DFT results

r2SCAN predicts that ordered TiGe0.5Si1.5 (130) [C222_1] has a WF of 4.14 eV.

HSE06 predicts that KBiP2S6 [P2_1] has a theoretical smallest direct band-gap energy Eg,dir of 3.16 eV and a theoretical E_gap with SO coupling of 2.32 eV. When KBiP2S6 (P21) is measured, the band gap is 2.3 eV (powder, 295 K, UV-vis diffuse reflectance) and the optical gap is 2.3 eV (give or take 0.1, at room temperature, by diffuse reflectance, on a powder).

r²SCAN+rVV10 gives Sc5Sb2 [C2/c] a shear modulus μ of 28 GPa and a modulus of elasticity of 74 GPa.

HSE06 gives Hg2CdTe3 [Cmc21] a theoretical smallest direct band-gap energy Eg,dir of 0.52 eV and a theoretical E_gap with SO coupling of 0.22 eV.